crystal  space group  theory  volume [Å³ per atom]  experiment
NbW7  Im-3m, No. 229  MACE-MPA-0 (machine-learned potential)  16.3  -
NbAs  I41md  PBE  17.7  volume 17.39 Å³/atom (diffraction)